OFR2 gives Ga₂AlPAs₂ [P3m1] (ε_biax = +0.75% in the (0001) plane) a strain energy of 1.863 meV per atom and an avg. in-plane stress (+ = tension) of 1.107 GPa.
DFT (LDA) gives CdI2-type SiS2 [P-3m1] a theoretical electronic band gap of 1.19 eV.
DFT-r2SCAN gives BaCaAgAuBi₂ [C2/m] (remark: doubtful: it includes the strain energy of another functional's geometry) a mixing enthalpy with respect to P3̄m1 BaCaAu₂Bi₂ and P3̄m1 BaCaAg₂Bi₂ of 4.069 meV per atom.
DFT (LDA) predicts that LiMoOsIn intermetallic [F4̄3m] has a DOS within ~0.2 eV of E_F of 0.143 states/eV per atom.
DFT (LDA) gives Co₂Al₃RuCu₂ intermetallic [I4mm] a DOS within ~0.4 eV of E_F of 0.909 states/eV per atom, a spin polarization around the Fermi energy of -7.57 % and a largest local magnetic moment (spin contribution) of 0.327 μ_B.
DFT-HSE06 predicts that CrCoPd₂ intermetallic [P4/mmm] (remark: doubtful: it relaxed to a cell whose proportions differ from the given one's by over 8%) has a formation energy of -0.22 eV per atom.
Experiment gives unstrained BaTiO3 (R3m) a volume of 12.83 Å³/atom (diffraction). SevenNet-l3i5 (machine-learned potential) predicts that rhombohedral BaTiO3 [R3m] (+1.5% uniaxial strain along [11-20]) has a volume of 13.6 Å³ per atom.
PET-OMat-S+D3(BJ) (machine-learned potential) gives the magnesium aluminum selenide MgAl₂Se₄ [P4̄2m] a c44 of 20.76 GPa, a ν (Hill average) of 0.311, a speed of sound (longitudinal, polycrystalline) of 4.276 km/s, a speed of sound (shear waves, polycrystal) of 2.238 km/s and a Θ_D (elastic) of 256.3 K.
DFT-PBEsol gives TiNb₂Mo₃ intermetallic [Cmm2] (ε_biax = +2.4% in the (100) plane) a theoretical electronic band gap of 0.00 eV.
DFT-r2SCAN gives AgCuCdSiTe4 [I-4] (-1% biaxial strain in the (110) plane) (remark: without LO-TO splitting) a top zone-centre optical mode of 348 cm⁻¹.
DFT-PBEsol gives IrRh₃ intermetallic [P4/mmm] a ρ_ab (phonon-limited, 300 K) of 5.236 micro-ohm cm, a phonon-induced electrical resistivity in the c direction at room temperature of 5.557 micro-ohm cm, a λ_e-ph of 0.363 and an electronic mean free path at room temperature of 7.921 nm.
PBEsol+U+D3(BJ)-ATM predicts that the magnesium zirconium oxide Mg₆ZrO₈ [Fm3̄m] has a wavenumber of the lowest-lying optical phonon at the Brillouin zone centre (negative if imaginary) of 165.8 cm⁻¹, a mean high-frequency relative permittivity of 3.447, a static refractive index n(0) averaged over directions of 1.857 and a double refraction (n_e − n_o) of 0.000.
DFT-PBEsol gives K₂HgSnSSe₃ [Cm] a calculated density of 4.571 g/cm^3, a mean nearest-neighbour distance of 2.695 angstrom, an a-axis length of 8.054 angstrom, a b lattice parameter of 8.398 angstrom, a cell length c of 7.430 angstrom and an angle between the a and c axes of the conventional cell of 105.5 °.
r2SCAN+SOC gives the vanadium gallium carbide V₃GaC₂ [P6₃/mmc] a formation energy of -0.64 eV per atom.
HSEsol predicts that WMoSiGe₃ [Cm] (remark: without LO-TO splitting) has a top zone-centre optical mode of 371 cm⁻¹.
DFT-r2SCAN predicts that the hafnium chromium nitride Hf₂CrN₃ [Immm] (ε_biax = +1.5% in the (001) plane) (remark: without LO-TO splitting) has a top zone-centre optical mode of 626 cm⁻¹.